Task: estimate the HSE06 hybrid DFT result for KCuHfS₃ (Cmcm, no. 63).
Answer: calculated band gap 1.6 eV
Experimentally, it has a band gap of 1.7 eV (powder, diffuse reflectance).

Task: estimate the r2SCAN meta-GGA result for Y₃Th₃H₈F₁₃ (R3m, no. 160).
Answer: calculated band gap 3.4 eV

Task: estimate the HSE06 hybrid DFT result for ordered Ga₀.₅Al₀.₅GeTe (R3m, no. 160).
Answer: calculated band gap 1.3 eV

Q: What does HSE06 hybrid DFT give for SbCO₂I₃ (R32, no. 155)?
A: The calculated band gap is 0.0 eV.

Q: What does r2SCAN meta-GGA give for elpasolite K₂NaScF₆?
A: The calculated band gap is 7.9 eV.

Task: estimate the r2SCAN meta-GGA result for TiTaH₄ (P3m1, no. 156).
Answer: calculated band gap 0.0 eV

Task: estimate the r2SCAN meta-GGA result for Na₃Ca₂SbO₆ (C2/m, no. 12).
Answer: calculated band gap 3.5 eV

Q: What does HSE06 hybrid DFT give for CeTaN₃ (R3c, no. 161)?
A: The calculated band gap is 2.1 eV.